Computed values

PuH2CP2O6 (C2/m)
functional: r2SCAN+U
formation enthalpy: -2.12 eV/atom

Rb3Ho(BO3)2 (P-3m1)
functional: r2SCAN meta-GGA
formation enthalpy: -2.67 eV/atom

Ba5Pd6 (Cmmm)
functional: r2SCAN meta-GGA
formation enthalpy: -0.57 eV/atom

TiPt6Cu3 (P2_1/m)
functional: r2SCAN meta-GGA
formation enthalpy: -0.44 eV/atom

SrRhIrSn2 (P4/nmm)
functional: r2SCAN meta-GGA
formation enthalpy: -0.62 eV/atom

SrPuO2I (P2_1/m)
functional: r2SCAN+rVV10
formation enthalpy: -2.90 eV/atom

SrAuZnGe2 (I-4m2)
functional: r2SCAN meta-GGA
formation enthalpy: -0.49 eV/atom

Ni4Rh4Cu (I4/mmm)
functional: r2SCAN meta-GGA
formation enthalpy: 0.03 eV/atom

Ca2AlRuO6 (C2/m)
functional: r2SCAN meta-GGA
formation enthalpy: -2.61 eV/atom

Ba2Pt2Ga3Sn (Cm)
functional: r2SCAN meta-GGA
formation enthalpy: -0.79 eV/atom

NpO(AsO4) (C2/c)
functional: r2SCAN meta-GGA
formation enthalpy: -2.29 eV/atom

Cu6SnWS8 (P-4m2)
functional: r2SCAN meta-GGA
formation enthalpy: -0.44 eV/atom

LaMgAu4Sn2 (R-3m)
functional: r2SCAN meta-GGA
formation enthalpy: -0.55 eV/atom

K2LiTa6O12(PO4)3 (P1)
functional: r2SCAN meta-GGA
formation enthalpy: -2.88 eV/atom

BaW3O9 (Pmma)
functional: r2SCAN+U
formation enthalpy: -2.44 eV/atom

KAcTe2 (P6_3/mmc)
functional: r2SCAN+rVV10
formation enthalpy: -1.75 eV/atom

NiSO4 (Pnma)
functional: r2SCAN+U
formation enthalpy: -1.51 eV/atom
experimental value: NiSO4 (orthorhombic, Cmcm): formation enthalpy -873.2 kJ/mol (298 K)

copper(II) sulfate (Pban)
functional: r2SCAN+U+rVV10
formation enthalpy: -1.23 eV/atom
experimental value: CuSO4 (Pnma): formation enthalpy -771.1 kJ/mol (powder, 298.15 K, calorimetry)

Sr2Cu16Zn (R3m)
functional: r2SCAN meta-GGA
formation enthalpy: -0.04 eV/atom

Na3CeNp2N6 (C2/m)
functional: r2SCAN meta-GGA
formation enthalpy: -1.12 eV/atom

La2Ni2Pd (P4/mbm)
functional: r2SCAN meta-GGA
formation enthalpy: -0.41 eV/atom

Ti4GeAs7 (Pm)
functional: r2SCAN meta-GGA
formation enthalpy: -0.67 eV/atom

YIn2GaBr6 (R3)
functional: r2SCAN+rVV10
formation enthalpy: -1.21 eV/atom

Ti2MnCo3 (P63/mmc)
functional: r2SCAN meta-GGA
formation enthalpy: -0.23 eV/atom